First-principles data

## C49 TiSi2, Ge incorporated on the Si sublattice (GeSi) (next to 4 Si and 4 Ti), dopant: Ge, 12.5%
PBE results
a: 3.565 Å
b: 13.67 Å
c-axis length: 3.595 Å
average distance from the dopant site to its 8 nearest neighbors: 2.619 Å
relative change in volume per atom: 1.820 %

## Bi2 Fe1 La1 O6 in R3, #146
PBEsol results
a: 5.911 Å
c-axis length: 14.58 Å

## 2H-Si0.5Ge0.5, S incorporated on the Ge sublattice (SGe), 1/18 substitution
PBE results
a: 3.966 Å
c-axis length: 6.475 Å
average distance from the dopant site to its 4 nearest neighbors: 2.458 Å
relative change in volume per atom: -0.069 %

## GeSb2Se4 in R3m
rVV10 results
a: 4.088 Å
c-axis length: 39.51 Å

## Cd1 Pb1 Te2 in R-3m, #166
LDA results
a: 4.355 Å
c-axis length: 21.27 Å
density: 8.197 g/cm3
mean nearest-neighbour (NN) spacing: 3.032 Å
shortest nearest-neighbor distance: 2.984 Å

## ordered Sn0.4Ge0.6 in Cm, #8, In incorporated on the Ge sublattice (InGe) (site 6 of 6), 1/18 substitution
PBEsol results
a: 14.22 Å
b: 4.260 Å
c-axis length: 10.50 Å
average distance from the dopant site to its 4 nearest neighbors: 2.676 Å
relative change in volume per atom: 1.250 %

## Lu1 O4 Ta1 in P2/c, #13
PBE results
a: 5.006 Å
b: 5.755 Å
c-axis length: 5.248 Å
density: 9.239 g/cm3
mean nearest-neighbour (NN) spacing: 1.983 Å
β angle of the conventional unit cell: 93.29 °
experimental value: a = 5.237, b = 5.424, c = 5.058 Å (M'-type fergusonite, P2/a, ceramic, P2/a setting, powder XRD, on the paper's own axes); Lu1 O4 Ta1 (phase not stated): density = 9.75 g/cm³

## Ag1 Bi1 S2 in R-3m, #166
PBEsol results
a: 3.990 Å
c-axis length: 18.49 Å
density: 7.446 g/cm3
mean nearest-neighbour (NN) spacing: 2.745 Å
average distance from S to its 6 nearest neighbors: 2.772 Å
experimental value: a = 4.07, c = 19.06 Å (β, matildite); Ag1 Bi1 S2 (room-temperature phase, hexagonal, P-3m1): density = 6.94 g/cm³ (298 K, X-ray)